Task: estimate the DFT-r2SCAN result for Fe₅Ni₇ (space group P4/mmm).
Answer: cell volume per atom 11.1 Å3/atom

Q: What does r2SCANh give for MnSeO₃ (space group Pnma)?
A: The cell volume per atom is 12.2 Å3/atom.
As measured, MnSeO3 (Pnma) has a volume of 12.33 Å³/atom (diffraction).

Task: estimate the DFT-HSE06 result for marokite (CaMn₂O₄).
Answer: cell volume per atom 10.9 Å3/atom
In the lab, it shows a volume of 10.89 Å³/atom (293 K, diffraction).

Q: What does DFT-r2SCAN give for InAlN2 (space group P1) (no spin)?
A: The cell volume per atom is 12.8 Å3/atom.

Task: estimate the DFT-PBEsol result for ZrNbSb (space group I4/mmm).
Answer: cell volume per atom 20.6 Å3/atom

Task: estimate the DFT-PBEsol result for PdAs₂O₆ (space group P3̄1m).
Answer: cell volume per atom 10.5 Å3/atom

Q: What does DFT-r2SCAN give for ordered Hf₀.₅Zr₀.₅C (space group R3̄m)?
A: The cell volume per atom is 12.8 Å3/atom.

Q: What does DFT-r2SCAN give for LiRhBi₂ (space group Cmcm)?
A: The cell volume per atom is 23.3 Å3/atom.

Task: estimate the DFT-r2SCAN result for HfO₂ (space group Pca2₁).
Answer: cell volume per atom 11.1 Å3/atom
In experiments on HfO2 (P21/c), the volume is 11.53 Å³/atom (diffraction).

Task: estimate the r2SCAN+rVV10 result for CsCl-type LaZn (space group Pm-3m).
Answer: cell volume per atom 26.0 Å3/atom
Measurements on it find a volume of 26.37 Å³/atom (diffraction).

Task: estimate the DFT-r2SCAN result for V₅Te₄ (space group C2/m).
Answer: cell volume per atom 22.4 Å3/atom

Task: estimate the DFT-PBEsol result for Ca₃NiTi₈F₄₀ (space group P1).
Answer: cell volume per atom 15.4 Å3/atom

Task: estimate the DFT-r2SCAN result for Ta₄NiGe (space group P4/mcc).
Answer: cell volume per atom 16.1 Å3/atom

Task: estimate the r2SCANh result for Mg2Ti3O8 (space group P63mc).
Answer: cell volume per atom 10.8 Å3/atom

Q: What does DFT-r2SCAN give for Cu2InO4 (space group I41/a)?
A: The cell volume per atom is 10.3 Å3/atom.

Task: estimate the r2SCAN+rVV10 result for ScTiNi₂Sn₂ (space group R3m).
Answer: cell volume per atom 18.0 Å3/atom

Task: estimate the DFT-r2SCAN result for CeMgNi4 (space group F-43m).
Answer: cell volume per atom 14.1 Å3/atom

Task: estimate the r2SCAN+rVV10 result for ScIn₂Zr₂Te₆ (space group Cm) (no spin).
Answer: cell volume per atom 31.1 Å3/atom

Task: estimate the DFT-r2SCAN result for Au₂C₃S₃ (space group C2/m).
Answer: cell volume per atom 17.8 Å3/atom

Task: estimate the DFT-r2SCAN result for BaTiN2 (space group Cmce).
Answer: cell volume per atom 17.8 Å3/atom

Task: estimate the DFT (LDA) result for Heusler Ni₂NbSn.
Answer: cell volume per atom 13.9 Å3/atom
In the lab, Ni2NbSn (Fm-3m) shows a volume of 14.58 Å³/atom (diffraction).

Task: estimate the r2SCAN+rVV10 result for Eu₇Er₈YTe₁₆ (space group R3̄m).
Answer: cell volume per atom 30.2 Å3/atom

Q: What does r2SCAN+rVV10 give for Hg4MnAl2Te8 (space group I-4m2)?
A: The cell volume per atom is 32.7 Å3/atom.

Task: estimate the DFT-HSE06 result for CuZnGaSe₃ (space group Cm).
Answer: cell volume per atom 22.5 Å3/atom